Task: estimate the SevenNet-l3i5 (machine-learned potential) result for CuNi3In2 (P-6m2) (+1% biaxial strain in the (0001) plane).
Answer: volume per atom 16 Å³ per atom

Task: estimate the r²SCAN+D3(BJ)-ATM result for ZrNbCN (P4/mmm, no. 123) (P4/mmm site ordering, fraction of unlike pairs = 33%).
Answer: volume per atom 12 Å³ per atom

Q: What does PBE+D3(BJ) give for CuGaSTe (I212121, no. 24) (biaxial ε_∥ = -0.8%, (010) plane)?
A: The volume per atom is 23 Å³ per atom.

Task: estimate the DFT-PBE result for Cs2NaGaF6 (Fm-3m, no. 225).
Answer: volume per atom 17 Å³ per atom

Q: What does PET-OMat-S (machine-learned potential) give for PbHgS2 (P3m1, no. 156)?
A: The volume per atom is 31 Å³ per atom.

Q: What does DFT-PBE give for La2Ru2I (P63/mmc, no. 194)?
A: The volume per atom is 29 Å³ per atom.

Task: estimate the DFT-PBEsol result for Pt3Zn3Sn2 (Pmm2, no. 25).
Answer: volume per atom 16 Å³ per atom

Task: estimate the CHGNet 0.3.0 (machine-learned potential) result for A15 trimolybdenum silicide (Pm-3n, no. 223) (biaxial ε_∥ = -3%, (110) plane).
Answer: volume per atom 15 Å³ per atom
Experiment gives unstrained Mo3Si (Pm-3n) a volume of 14.61 Å³/atom (diffraction).